tetragonal cadmium mercury selenide CdHg₄Se₅ [I4̄] / MACE-MPA-0 (machine-learned potential) / C44 20.24 GPa / ν (Hill average) 0.350 / polycrystalline longitudinal sound velocity 2.840 km s⁻¹ / vt (polycrystal) 1.363 km s⁻¹ / Debye temperature from elastic constants 145.3 K
orthorhombic Cu₂ZnTiS₂Se₂ [Fmm2] / B3LYP / calculated minimum direct band gap 1.919 eV
trigonal TiPtS₂Te₂ [P3m1], on the lattice of SnPtS2Te2 / DFT-LDA / electronic density of states near the Fermi level (within about 0.2 eV) 0.804 states/eV per atom
InSn [Pm-3m] / HSE / average electron speed at the Fermi level 15.39 10⁵ m/s
rhombohedral La₃Se₂SF₃ [R32] / GGA-PBEsol / lowest Γ-point phonon frequency excluding acoustic modes (imaginary reported as negative) 94.04 cm-1
Mg4AsPN6 [Cm] / r²SCAN / one-third of the trace of the high-frequency dielectric tensor 4.178 / polarization-averaged long-wavelength refractive index 2.044
hexagonal Ta₂Nb₃C₂N₃ [P6̄m2] / HSE / calculated bandgap 0.00 eV
monoclinic rubidium silver gold sulfide RbAg₂AuS₂ [C2/m], -1.6% biaxial strain in the (010) plane / r²SCAN / lowest Γ-point phonon frequency excluding acoustic modes (imaginary reported as negative) 49.02 cm-1 / one-third of the trace of the high-frequency dielectric tensor 5.040 / polarization-averaged long-wavelength refractive index 2.245
TlCdRhCl6 [P312], +1% biaxial strain in the (10-10) plane / GGA-PBEsol (remark: without LO-TO splitting) / highest phonon wavenumber at q = 0 (without LO–TO splitting) 321 cm-1
CdAlSbSe [R3m] / r²SCAN / lattice constant a 4.350 angstrom / lattice constant c 21.25 angstrom / theoretical density 4.868 g/cm^3 / mean distance to the closest neighbouring atom 2.556 angstrom / average distance d_avg from Sb to the 4 nearest atoms 2.687 angstrom
orthorhombic cuprous chromite [Cmcm], -3% uniaxial strain along [100] / HSE / maximum site-projected spin moment 2.830 μB [observed: unstrained CuCrO2 (R-3m): ordered moment 2.8 μB (single crystal, for Cr, 5 K, neutron diffraction)]
orthorhombic titanium vanadium carbide TiVC [Cmmm] / PBEsol+DMFT / highest long-lived on-site d-electron moment in the paramagnetic (PM) phase 0.169 μB / instantaneous d-shell moment (maximum over sites) 1.824 μB / mass enhancement factor 1.214
monoclinic sodium lithium platinum oxide Na₂Li₂PtO₄ [C2/m] / GGA-PBEsol / average volume per atom 11.2 Å3/atom
tetragonal silver zinc lead sulfide Ag₂ZnPbS₄ [I4̄2m], at 3 GPa / optPBE-vdW / electronic density of states near the Fermi level (within about 0.2 eV) 0.240 states/eV per atom
tetragonal ditungsten boride [I4/mcm] / DFT-LDA / electronic density of states near the Fermi level (within about 0.2 eV) 0.568 states/eV per atom
monoclinic carbon dioxide [C2], -1% biaxial strain in the (001) plane / r²SCAN / calculated minimum direct band gap 8.652 eV
rhombohedral K₃RbSeTe [R3m] / r²SCAN / static dielectric constant 5.7
tetragonal barium lanthanum niobium oxide Ba₂LaNbO₆ [I4/m], +0.8% uniaxial strain along [100] / PET-OMAD-S (machine-learned potential) / lowest Γ-point phonon frequency excluding acoustic modes (imaginary reported as negative) -76.26 cm-1
rhombohedral AuSbF₆ [R3̄] / QSGW / calculated minimum direct band gap 5.221 eV
orthorhombic Co₄CuAgAl₂ intermetallic [Cmmm], +4.5% biaxial strain in the (001) plane, other dimensions held / HISS (remark: doubtful: the run may have ended in a false, metastable or unconverged electronic or spin state) / electronic density of states near the Fermi level (within about 0.2 eV) 0.301 states/eV per atom / spin polarization near EF -9.71 % / maximum site-projected spin moment 1.995 μB / ΔE vs. the undeformed cell 204.5 meV per atom / average in-plane stress (tensile positive) 8.693 GPa
cubic TiCoRhCu intermetallic [F4̄3m] / GGA-PBEsol / electronic density of states near the Fermi level (within about 0.2 eV) 1.102 states/eV per atom / average electron speed at the Fermi level 2.006 10⁵ m/s / spin polarization near EF -46.68 % / maximum site-projected spin moment 0.538 μB
hexagonal titanium nickel antimonide TiNiSb [P6₃mc] / PET-OMat-S (machine-learned potential) / K0 116 GPa
hexagonal Ca₃BAsO₃ [P6₃/mmc] / HSE / calculated minimum direct band gap 3.062 eV
Hf3ZrTa2N6 [C2] / r²SCAN (remark: doubtful: the cell and its end members may not have kept one structure) / mixing energy relative to Hf₂TaN₃ and Zr₂TaN₃ in the Immm structure -3.126 meV per atom
tetragonal InGaB₂N₄ [I4̄2m], +1.6% biaxial strain in the (110) plane / GGA-PBEsol (remark: without LO-TO splitting) / highest phonon wavenumber at q = 0 (without LO–TO splitting) 879 cm-1
monoclinic hafnium titanium sulfide HfTiS₄ [C2/c] / r²SCAN (remark: doubtful) / conduction-band effective mass 0.67 m₀
orthorhombic PbSiO₄ [P222₁] / DD-PBE0 / calculated bandgap 4.45 eV
monoclinic niobium titanium silicide NbTi₃Si₄ [Pm] / GGA-PBEsol (remark: without LO-TO splitting) / highest phonon wavenumber at q = 0 (without LO–TO splitting) 464 cm-1
trigonal CuAsSe [P3̄m1] / HSE / average volume per atom 21.7 Å3/atom [observed: CuAsSe (Pbcn): volume 21.29 Å³/atom (diffraction)]
GaAl2B2N5 [R3m] / GGA-PBEsol / lowest Γ-point phonon frequency excluding acoustic modes (imaginary reported as negative) 112.9 cm-1 / one-third of the trace of the high-frequency dielectric tensor 5.054 / polarization-averaged long-wavelength refractive index 2.248 / linear birefringence (e-ray index minus o-ray index) -0.014
monoclinic In₄AlAsN₂Sb₂ [Cm] / DFT-LDA / electronic density of states near the Fermi level (within about 0.4 eV) 0.157 states/eV per atom
Zn4Al [Cmmm] / PET-OMat-S (machine-learned potential) / lowest Γ-point phonon frequency excluding acoustic modes (imaginary reported as negative) -56.72 cm-1